{"compound": "Sb₂Te₃", "space_group": "Pnma", "experiment": "Sb2Te3 (R-3m): formation enthalpy -56.49 kJ/mol (273 K, metal solution calorimetry)", "method": "LDA", "remark": "doubtful: it includes the strain energy of another functional's geometry", "formation energy per atom [eV per atom]": -0.07}
{"compound": "(0001) hexagonal close-packed La surface", "system": "8.9 Å slab", "method": "PBEsol", "γ_surf [J/m²]": 0.87}
{"compound": "Pt3NiAl6", "space_group": "P3m1", "system": "Au substituting for Pt (site 2 of 3), 1 in 9", "method": "MACE-MPA-0 (machine-learned potential)", "substitution energy E_sub [eV]": 1.50}
{"compound": "YTaO4", "space_group": "C2/m", "system": "Hf substituting for Ta, 25% Hf", "method": "r2SCAN", "total magnetization of the cell [μB]": 1, "highest spin moment of any atom [μB]": 0.426}
{"compound": "(010) Ga₃As₂Sb surface", "space_group": "Cc", "system": "10.7 Å slab", "method": "HSE06@PBE", "conduction band minimum below the vacuum level [eV]": 3.65}
{"compound": "Li₅PCl₂", "space_group": "P2/m", "method": "mBJ", "theoretical VBM–CBM gap [eV]": 3.02}
{"compound": "(112̄0) AgAuIn₂O₄ surface", "space_group": "P6̄m2", "system": "8.2 Å slab", "method": "r2SCAN", "conduction band minimum below the vacuum level [eV]": 4.45}
{"compound": "In5As3Sb2", "space_group": "Imm2", "system": "(100) surface, 9.0 Å film", "method": "revPBE", "IP [eV]": 4.68}
{"compound": "(010) Ga₅P₂As₃ surface", "space_group": "Cm", "system": "3.9 Å slab", "experiment": "bulk GaAs0.6P0.4 (alloy, F-43m): band gap 1.91 eV (300 K)", "method": "HSE06@PBE", "theoretical VBM–CBM gap [eV]": 2.32}
{"compound": "W2MoS4Se2", "system": "sheet", "method": "HSE06@PBE", "remark": "doubtful", "conduction band minimum below the vacuum level [eV]": 3.55}
{"compound": "GeFe2O4", "space_group": "Fd-3m", "system": "Ag substituting for Ge, 1 in 4", "method": "LDA", "near-Fermi-level density of states (DOS, window half-width ≈ 0.4 eV) [states/eV per atom]": 0.612, "spin polarisation of the electronic states near the Fermi level [%]": -54.46, "total magnetization of the cell [μB]": 34.15, "highest spin moment of any atom [μB]": 3.726}
{"compound": "CaMgSi", "space_group": "Pnma", "system": "(010) surface, 4.4 Å film", "experiment": "bulk CaMgSi (Pnma): band gap 0.26 eV (photoemission)", "method": "PBE", "remark": "doubtful: so small a gap may close between the k-points", "theoretical VBM–CBM gap [eV]": 0.09}